compound & space group & system & theory & remark & result & measured \\
\hline
NiAs-type BaO(11-24) & - & - & DFT-r2SCAN & - & specific surface energy 0.63 J/m2 & - \\
AlN & P42/mnm & - & DFT (LDA) & - & formation energy per atom -1.66 eV per atom & AlN (hexagonal, P63mc): formation enthalpy -318 kJ/mol (298.15 K) \\
LiAl2V3O8 & R-3m & - & DFT-r2SCAN & - & shear modulus μ 94 GPa; modulus of elasticity in tension 243 GPa & - \\
Ac3AsSe3(13-41) & R3c & - & DFT-r2SCAN & - & specific surface energy 0.82 J/m2 & - \\
Ca7Mg2Te4Se5 & Imm2 & - & G0W0 with spin-orbit coupling & - & calculated band gap Eg 3.09 eV & - \\
YPbSnGe & Cmcm & - & DFT (LDA) & - & shear modulus μ 26 GPa; modulus of elasticity in tension 70 GPa & - \\
Pd4Se & P-421c & - & DFT-r2SCAN & - & formation energy per atom -0.17 eV per atom & - \\
D022 TaAl3 & I4/mmm & - & DFT-r2SCAN & - & bulk modulus 143 GPa & - \\
Mg3Zn11O14 & P3 & - & DFT-HSE06 & - & calculated band gap Eg 3.04 eV & - \\
AcNbO4 & Cmc21 & - & r2SCAN+rVV10 & - & density 7.56 g/cm3; cohesive energy Ec 7.13 eV per atom & - \\
CrTaO4 & Pbcn & - & DFT-r2SCAN & - & mean atomic volume 10.6 A^3/atom & - \\
SrSmCuS3 & Pnma & - & DFT-r2SCAN & - & mean atomic volume 22.6 A^3/atom & volume 22.40 Å³/atom (298 K, diffraction) \\
B2 TiOs & - & - & DFT-r2SCAN & - & mean atomic volume 14.7 A^3/atom & volume 14.61 Å³/atom (diffraction) \\
MgCdZn2Te4 & I-42m & - & r2SCAN+rVV10 & - & elongation of the Wulff shape 1; flatness of the equilibrium crystal habit 1.02; area fraction of the dominant facet family in the Wulff shape 63 %; area-weighted mean surface energy from the Wulff construction 0.42 J/m2; energy of formation for a particle 5 nanometres in size -0.530 eV per atom; sphericity Ψ of the equilibrium particle shape 0.91 & - \\
ramsdellite TiO2 & - & - & r2SCAN+U & - & net spin moment 0.00 μB/atom & - \\
BiCu2SbS4 & Pm & - & r2SCAN+D4 & - & density 5.84 g/cm3; signed distance to the hull of all other phases (positive above) 73 meV atom⁻¹ & - \\
NiCu2Zn2 & I4/mmm & (105) surface & DFT-r2SCAN & on (105), next to Ni & ΔE‡_diss(H2*, r²SCAN) 0.04 eV; r2SCAN transition-state energy for H2 dissociation -0.30 eV; r2SCAN dissociative adsorption energy of H2 (adjacent fragments) -1.17 eV & - \\
Mg5Rh2Pd & P4mm & - & DFT-r2SCAN & - & net spin moment 0.00 μB/atom & - \\
Zr2S(100) & Pnnm & - & r2SCAN+rVV10 & - & specific surface energy 1.52 J/m2 & - \\
GaN & Pbca & - & DFT-r2SCAN & - & net spin moment 0.00 μB/atom & - \\
MgSnSb2 & I-42d & (100) surface & r2SCAN+rVV10 & - & specific surface energy 0.61 J/m2 & - \\
KSc3As2Te2 & R-3m & - & DFT-r2SCAN & - & bulk modulus 54 GPa & - \\
Ga(OH)2Cl & C2/c & - & DFT-HSE06 & - & calculated band gap Eg 6.12 eV & - \\
Mg9W12(OH)2S24Cl16 & P3 & - & DFT-r2SCAN & - & net spin moment 0.00 μB/atom & - \\